DFT results

Within DFT-r2SCAN, RuNi [P4/mmm] is found to have a calculated bandgap energy of 0.0 eV.

magnesia [Fm-3m] (under 9 GPa pressure) was studied in HSE06@PBE, where its calculated lowest direct band-gap energy E_dir equals 7.029 eV. In experiments on MgO (Fm-3m) at ambient pressure, the band gap is 7.8 eV.

cooperite (platinum monosulfide) (under 4 GPa pressure) was studied in DFT-PBEsol, where its volume per atom equals 18 A^3/atom. Experiment gives PtS (P42/mmc) at ambient pressure a volume of 18.36 Å³/atom (diffraction).

Within DFT (LDA), AlB2-type NbB2 [P6/mmm] (+2% uniaxial strain along [11-20]) is found to have a density of electronic states g(E) within roughly 0.2 eV on either side of the Fermi level of 0.330 states/eV per atom and a mean carrier speed at the Fermi energy of 8.191 10⁵ m/s.